DFT results

Cu2HgSiSe4 (I-42m), -4.5% biaxial strain in the (001) plane by PET-OMAD-S (machine-learned potential) → cell volume per atom 21 Å³ per atom
VReSb4 (Cm) by AM05 → cell volume per atom 21 Å³ per atom
Ti3Al5 (Fmm2) by HSEsol → cell volume per atom 16 Å³ per atom
rutile tin(IV) oxide by vdW-DF-C09 → cell volume per atom 13 Å³ per atom [measured: volume = 11.92 Å³/atom (diffraction)]
Cd3Se2Te (C2) by r2SCAN → cell volume per atom 28 Å³ per atom
AsCl2Br (P1), pressure: 2 GPa by PET-OMat-S+D3(BJ) (machine-learned potential) → cell volume per atom 26 Å³ per atom
Ga3SeS (P2/m) by PBEsol → cell volume per atom 19 Å³ per atom
Zr6InAl (Pm-3) by SevenNet-l3i5 (machine-learned potential) → cell volume per atom 22 Å³ per atom
rock-salt HfN (Fm-3m), -0.8% uniaxial strain along [111] by r2SCAN+SOC → cell volume per atom 12 Å³ per atom [measured: unstrained HfN (Fm-3m): volume = 11.53 Å³/atom (diffraction)]
SrZnGaGe2 (I-4m2) by HSE06 → cell volume per atom 22 Å³ per atom
CdZn2SeTe2 (Imm2) by Stillinger-Weber (force field) → cell volume per atom 28 Å³ per atom
Sr2CuSi (R3m) by MACE-MPA-0 (machine-learned potential) → cell volume per atom 32 Å³ per atom
GeSi2 (P-3m1), under biaxial strain of -0.5% in the (0001) plane by Tersoff (force field) → cell volume per atom 21 Å³ per atom
Ni3Sb (P63/mmc) by BEEF-vdW → cell volume per atom 13 Å³ per atom [measured: Ni3Sb (Pmmn): volume = 13.02 Å³/atom (diffraction)]
Ta2RhCo (P4/mmm) by SOGGA11 → cell volume per atom 15 Å³ per atom
Rb2MnI4 (I4/mmm), under biaxial strain of -0.75% in the (001) plane by r2SCAN → cell volume per atom 43 Å³ per atom